VHfS2Se2, sheet by HSE03 -> largest spin moment on one atom 1.587 μB
PdSi2Ti (space group Pmn2_1, no. 31), -0.5% strain applied along the [001] axis by GGA-PBEsol -> longest distance from Si to its first shell of neighbours 3.230 Å, mean transverse strain 0.162 %
t-hafnia, +3% strain applied along the [001] axis by HSE06@PBE -> theoretical smallest direct gap 6.595 eV [experimental value: unstrained HfO2 (monoclinic, P21/c): smallest direct gap = 5.61 eV (powder, 300 K, diffuse reflectance)]
Fe3SnGe (space group R3m) by GGA-PBE -> volume 15.0 Å³ per atom
gamma-CuI (space group F-43m), at 4 GPa by GGA-PBE -> volume 25.9 Å³ per atom [experimental value: CuI (F-43m) at ambient pressure: volume = 29.08 Å³/atom (diffraction)]
PtS2 (platinum(IV) sulfide), two-dimensional crystal, biaxial strain ε∥ = +4% by GGA-PBEsol -> mean electron effective mass 0.40 electron masses
OTe2Y2 (space group P-6m2, no. 187), -2% strain applied along the [0001] axis by GGA-PBE -> volume 27.6 Å³ per atom
SrHfO3 (strontium hafnate) (space group P4mm, no. 99) by GGA-PBE -> theoretical band gap 3.73 eV [experimental value: SrHfO3 (cubic perovskite, Pm-3m): band gap = 6.1 eV]
LiMo2NaO4 (space group C2/m, no. 12), (100) plane strained biaxially by +1.6% by GGA-PBEsol -> lattice constant a 11.01 Å, lattice constant b 2.856 Å, lattice constant c 5.151 Å, density 5.915 g/cm³, mean distance to the nearest neighbour 2.099 Å, shortest distance from O to its first shell of neighbours 2.053 Å
N7Sc4Y3 (space group C2/m, no. 12), cell parameters taken from Sc4In3N7 by GGA-PBEsol -> density of states within about 0.4 eV of the Fermi level 0.053 states/eV per atom
Fe6Hf2Ni3Zr (space group R-3m, no. 166) by GGA-PBE -> lattice constant a 5.301 Å, lattice constant c 19.93 Å
GeO4Te (space group Cmmm, no. 65) by PBE0@PBE -> theoretical smallest direct gap 3.260 eV
Hg2TiMnO6 (space group P4/mmm) by GGA-PBE -> density 8.647 g/cm³, mean distance to the nearest neighbour 2.064 Å, lattice constant a 3.879 Å, lattice constant c 7.660 Å, mean distance from the Hg site to its 12 nearest neighbours 2.731 Å
Ge2SSeSn2 (space group P4mm, no. 99) by PET-OMAD-S (machine-learned potential) (remark: without LO-TO splitting) -> highest zone-center phonon frequency 166 cm⁻¹
CoPd (space group P3m1, no. 156), +1.2% strain applied along the [0001] axis by PET-OMat-S (machine-learned potential) -> energy relative to the unstrained cell 1.392 meV/atom, uniaxial stress, positive in tension 2.787 GPa
ordered In0.5Al0.5Sb (space group P3m1, no. 156) by GGA-PBEsol -> volume 31.8 Å³ per atom
BiScO3 (space group R3c) by MACE-MPA-0 (machine-learned potential) -> volume 14.2 Å³ per atom [experimental value: BiScO3 (C2): volume = 13.73 Å³/atom (diffraction)]
IrPt6Rh (space group P-6m2, no. 187), (0001) plane strained biaxially by -2.4% by SevenNet-0 (machine-learned potential) -> energy relative to the unstrained cell 20.99 meV/atom, mean in-plane stress, positive in tension -9.957 GPa
Ba2O6TiZr (space group Fm-3m, no. 225) by GGA-PBE -> theoretical band gap 2.21 eV [experimental value: Ba2O6TiZr (alloy, Pm-3m): band gap = 3.3 eV (diffuse reflectance)]
TiPt3SSe7 (space group Pm) by r2SCAN+D3(BJ) -> volume 21.4 Å³ per atom
ordered Ga0.8In0.2N (space group R-3m, no. 166), +1% biaxial (0001) strain at constant perpendicular cell length by HSEsol -> theoretical band gap 1.46 eV [experimental value: Ga0.8In0.2N (alloy, P63mc): band gap = 2.66 eV (film, 45 nm, band-edge photoluminescence peak)]
Ag4Li2S3 (space group P-3m1, no. 164) by PBE+D3(BJ) -> density 5.800 g/cm³, mean distance to the nearest neighbour 2.537 Å, lattice constant a 3.994 Å, lattice constant c 11.22 Å, mean distance from the S site to its 6 nearest neighbours 2.539 Å
ordered WGe0.5Si1.5 (space group Amm2, no. 38), (001) plane strained biaxially by +1.6% by GGA-PBEsol -> lattice constant a 4.640 Å, lattice constant b 4.644 Å, lattice constant c 7.864 Å, density 10.28 g/cm³, mean distance to the nearest neighbour 2.598 Å, shortest distance from W to its first shell of neighbours 2.614 Å
Ag2Ga2SeTe3 (space group Fmm2) by MACE-MPA-0 (machine-learned potential) -> formation energy -0.14 eV per atom